Calculated properties

When Mg3VO4 (space group Cmmm) is calculated with r2SCAN (remark: not the ground state), the formation energy is -2.75 eV/atom. Measurements on unstrained CuInS2 (I-42d) find a volume of 21.22 Å³/atom (diffraction). When roquesite (copper indium sulfide) (+2% biaxial strain in the (001) plane) is calculated with PBEsol, the volume is 21.0 Å³/atom. We ran r2SCAN+rVV10 on TlCoF6 (space group R-3) and found that its net magnetic moment is 0.50 μB/atom. We ran r2SCAN on cobalt distannide (space group I4/mcm) (+1.5% uniaxial strain along [110]) and found that its density of states within about 0.2 eV of the Fermi level is 0.447 states/eV per atom, its energy relative to the unstrained cell is 2.294 meV/atom and its uniaxial stress, positive in tension is 2.717 GPa. Measurements on NbSe2 (R3m) find a volume of 21.62 Å³/atom (diffraction). When 3R-NbSe2 (space group R3m) is calculated with BEEF-vdW, the volume is 23.6 Å³/atom. We ran CHGNet 0.3.0 (machine-learned potential) on aluminum orthovanadate (space group F-43m) (-2% biaxial strain in the (001) plane) and found that its volume is 21.5 Å³/atom. When LaNiO2 (space group P4/mmm) (-2.4% biaxial strain in the (001) plane) is calculated with LDA+U, the net magnetic moment is 0.21 μB/atom. We ran HSE06 on SrPt2Cu3 (space group P6/mmm) (on the lattice of SrPt2Au3) and found that its lowest optical phonon at the zone centre (negative if imaginary) is 33.95 cm⁻¹.